First-principles data

| Formula | Space group | Case | experiment | Method | Remark | Result |
|---|---|---|---|---|---|---|
| chalcopyrite ZnGeAs2 | - | +3% (100) biaxial strain | unstrained ZnGeAs2 (chalcopyrite, I-42d): a = 5.672, c = 11.153 Å (298 K), density 5.32 g/cm³ | HSE06 | - | unit-cell parameter c 11.54 Å; ρ 5.096 g/cm3; nearest-neighbor distance averaged over all atoms 2.472 Å; shortest As nearest-neighbour distance 2.461 Å; d_max from As to its first coordination shell 2.497 Å; out-of-plane strain normal to (100) -2.688 % |
| Mn3SnGe2 | P6/mmm | - | - | SevenNet-0 (machine-learned potential) | - | average volume per atom 16.4 Å^3/atom |
| VPt4Se10 | C2/m | - | - | r2SCAN+rVV10 | - | magnetization M 0.10 Bohr magnetons per atom |
| La2YBiO4Te2 | Amm2 | -1% [010] uniaxial strain | - | rSCAN | - | calculated minimum direct band gap 1.683 eV |
| CsRb3Cd4O2Se4 | P1 | - | - | rSCAN | doubtful: it includes the strain energy of another functional's geometry | formation enthalpy -1.16 eV atom⁻¹ |
| HfMn2AsP | P4/nmm | - | - | PBEsol+DMFT | - | largest long-lived d-shell local moment in the paramagnetic state 2.729 Bohr magnetons; highest instantaneous on-site magnetic moment of the d electrons 3.089 Bohr magnetons |
| BaAgBi | P63/mmc | - | - | M06-2X | doubtful | calculated minimum direct band gap 2.374 eV |
| Zr4InBi | Cmmm | +3% (100) biaxial strain | - | r2SCAN | - | density of electronic states g(E) within roughly 0.2 eV on either side of the Fermi level 0.608 states/eV per atom; ΔE vs. the undeformed cell 21.33 meV atom⁻¹; half-trace of the in-plane stress tensor (compression negative) 4.646 GPa |
| CrVHfN3 | P3m1 | - | - | SevenNet-0 (machine-learned potential) | - | wavenumber of the lowest-lying optical phonon at the Brillouin zone centre (negative if imaginary) 77.15 cm^-1 |
| FePt6Cu | I4/mmm | - | - | PBEsol+DMFT | - | largest long-lived d-shell local moment in the paramagnetic state 2.869 Bohr magnetons; highest instantaneous on-site magnetic moment of the d electrons 3.035 Bohr magnetons |
| CrPd8 | I4/mmm | no spin | - | rVV10 | - | density of electronic states g(E) within roughly 0.4 eV on either side of the Fermi level 1.558 states/eV per atom |
| La2Au6Si | P-3m1 | - | - | vdW-DF3-opt2 | - | formation enthalpy -0.63 eV atom⁻¹ |
| CoSn2 | I4/mcm | - | volume 18.42 Å³/atom (diffraction) | optB88-vdW | - | average volume per atom 19.1 Å^3/atom |
| Ca2RuAgO6 | R3 | - | - | PBEsol | - | formation enthalpy -1.67 eV atom⁻¹ |
| Mn2S3 | R-3c | - | - | PBEsol+DMFT | - | largest long-lived d-shell local moment in the paramagnetic state 2.148 Bohr magnetons; highest instantaneous on-site magnetic moment of the d electrons 2.703 Bohr magnetons |
| MgIn2O4 | Cmce | - | - | PBEsol | - | orientationally averaged effective hole mass (harmonic average) 0.466 m₀ |
| SrCuTeO6 | P312 | - | - | rSCAN | - | magnetization M 0.11 Bohr magnetons per atom |
| TeAsBr | P3m1 | - | - | rev-vdW-DF2 | - | orientationally averaged effective hole mass (harmonic average) 0.586 m₀; modulus of rigidity (Hill average) 17.59 GPa; VRH Young's modulus 43.86 GPa; relative energy E_rel (reference: C2/m structure) -33.53 meV atom⁻¹; polycrystalline Poisson's ratio ν (Hill average) 0.247 |
| Pb3ZnHg2Te6 | Cmmm | - | - | vdW-DF3-opt2 | - | density of electronic states g(E) within roughly 0.4 eV on either side of the Fermi level 0.358 states/eV per atom |
| AsO2 | C2/c | - | - | M11-L | - | calculated bandgap 2.49 eV |
| PdAgSn6 | P-1 | in the unit cell of PdNiSn6 | - | HSE06 | - | density of electronic states g(E) within roughly 0.2 eV on either side of the Fermi level 0.360 states/eV per atom |
| In3Sb2As | I4/mmm | - | - | AM05 | - | density of electronic states g(E) within roughly 0.2 eV on either side of the Fermi level 0.577 states/eV per atom |
| NiCuAl | Imma | under 4.5 GPa | - | HSEsol | - | calculated bandgap 0.00 eV |
| Ba2SrI6 | P-62m | - | - | r2SCAN | - | compression modulus 25 GPa |